We ran r2SCAN meta-GGA on MgPbO3 in #148 and found that its shear elastic modulus is 66 GPa and its tensile modulus is 171 GPa.
We ran r2SCAN+rVV10 on LaIBr in #186 and found that its theoretical minimum vertical gap between the valence and conduction bands is 1.20 eV.
We ran HSE06 hybrid DFT on PbCsCl3 in #148 and found that its theoretical VBM–CBM gap is 4.79 eV.
We ran r2SCAN+rVV10 on Mn2Ba2Sb2O in #194 and found that its current spin polarization along the optimal direction is 0.0 %, its largest altermagnetic band splitting is 0.00 eV, its avg. altermagnetic splitting ΔE_avg is 0.000 eV and its energy gain of the most stable altermagnetic configuration over the lowest non-altermagnetic one is -43.8 meV per magnetic atom.
We ran r2SCAN meta-GGA on Ni3Sn-type Rh3Mo and found that its net magnetic moment μ is 0.00 μB/atom.
We ran r2SCAN meta-GGA on TlPt2La in #194 and found that its crystallographic density Dx is 13.55 g/cm^3, its formation energy with respect to competing phases is 73 meV atom⁻¹, its cohesive energy per atom is 5.16 eV atom⁻¹ and its electronic DOS g(EF) is 0.44 per eV per atom.
When CuPt6Hf in #225 is calculated with DFT (PBE), the theoretical VBM–CBM gap is 0.00 eV.
When Ga2CuSr2O7 in #113 is calculated with r2SCAN meta-GGA, the crystallographic density Dx is 4.64 g/cm^3, the formation energy with respect to competing phases is 160 meV atom⁻¹ and the cohesive energy per atom is 4.72 eV atom⁻¹.
We ran an optimally tuned hybrid (PBE-based) on Ra2TeF2 in I4/mmm and found that its tuned SR EXX fraction is 38.4 % and its Wannier spread Ω of the orbital used for tuning is 4.68 Å².
When Ti2HgCBi2 in #194 is calculated with r2SCAN meta-GGA, the heat of formation is -0.44 eV atom⁻¹.
When NaBSe2 in #12 is calculated with r2SCAN meta-GGA, the bulk modulus B is 11 GPa.
We ran r2SCAN+rVV10 on NiBrCl2 in #2 and found that its average volume per atom is 23.9 Å³ per atom.
We ran r2SCAN meta-GGA on CuGeF7 in Imma and found that its energy cost of F2 loss is 1.18 eV per molecule and its first-step weight loss due to F2 release is 7.1 %.
When Cs3Co2Fe2O8 in P1 (transition: Curie) is calculated with r2SCAN+U fit to orders, Monte Carlo, the Curie temperature from exchange parameters fitted to energies of magnetic configurations is 1129 K.
We ran HSE06 hybrid DFT on Y2Lu4O9 in #12 and found that its theoretical VBM–CBM gap is 5.53 eV.
When FeMgO2 in #15 is calculated with r2SCAN+U, the current spin polarization along the optimal direction is 0.0 %, the largest altermagnetic band splitting is 0.00 eV, the avg. altermagnetic splitting ΔE_avg is 0.000 eV and the energy gain of the most stable altermagnetic configuration over the lowest non-altermagnetic one is -5.4 meV per magnetic atom.
We ran r2SCAN meta-GGA on AlRu3Nb2As in #160 (NM calculation) and found that its heat of formation is -0.56 eV atom⁻¹.
We ran r2SCAN+D4 on LiBr in P63/mmc and found that its average volume per atom is 23.9 Å³ per atom. When LiBr (Fm-3m) is measured, the volume is 20.81 Å³/atom (diffraction).
When RuGaO4 in #109 is calculated with HSE06 hybrid DFT, the theoretical minimum vertical gap between the valence and conduction bands is 1.48 eV.
We ran r2SCAN+U on V3SrNa2O9 in #14 and found that its average volume per atom is 13.4 Å³ per atom. Experiment gives it a volume of 13.54 Å³/atom (diffraction).
We ran HSEsol on Ac7K4Cl25 in #6 and found that its theoretical minimum vertical gap between the valence and conduction bands is 5.87 eV, its crystallographic density Dx is 4.23 g/cm^3 and its formation energy with respect to competing phases is 20 meV atom⁻¹.
We ran r2SCAN meta-GGA on Lu3Ru9Ga2B4 in P6/mmm and found that its heat of formation is -0.46 eV atom⁻¹.
When PdRb2Sb2 in #63 (NM calculation) is calculated with r2SCAN+rVV10, the crystallographic density Dx is 4.99 g/cm^3 and the cohesive energy per atom is 2.91 eV atom⁻¹.
When LiCdBr3 in P3m1 is calculated with r2SCAN+D4, the crystallographic density Dx is 4.25 g/cm^3 and the formation energy with respect to competing phases is 44 meV atom⁻¹.
When FeCoCsO4 in #82 is calculated with HSE06 hybrid DFT, the theoretical minimum vertical gap between the valence and conduction bands is 2.91 eV and the crystallographic density Dx is 3.72 g/cm^3.
We ran r2SCAN meta-GGA on AlZnCsSb2 in #119 and found that its average volume per atom is 31.5 Å³ per atom.
When VTa4GeC4 in #156 (NM calculation) is calculated with r2SCAN meta-GGA, the average volume per atom is 11.8 Å³ per atom.
We ran DFT (PBE) on V5B2P in #140 and found that its average volume per atom is 10.9 Å³ per atom.
We ran r2SCAN meta-GGA on Ag3Cu2Fe2Y12 in #71 and found that its heat of formation is -0.08 eV atom⁻¹.
When ZrRb2F6 in #164 is calculated with r2SCAN meta-GGA, the average volume per atom is 17.2 Å³ per atom. Experimentally, ZrRb2F6 (P-3m1) has a volume of 17.60 Å³/atom (diffraction).
When Rh4Sn3Sb6Se3 in R3 is calculated with r2SCAN+rVV10, the crystallographic density Dx is 7.58 g/cm^3, the formation energy with respect to competing phases is 110 meV atom⁻¹ and the cohesive energy per atom is 4.08 eV atom⁻¹.
We ran a learned potential, at 300 K with vibrations, on a structure that the potential relaxed and DFT didn't on MnBO3 in C2/c and found that its volume at 300 K from a machine-learned potential including vibrational effects is 9.03 Å³ per atom.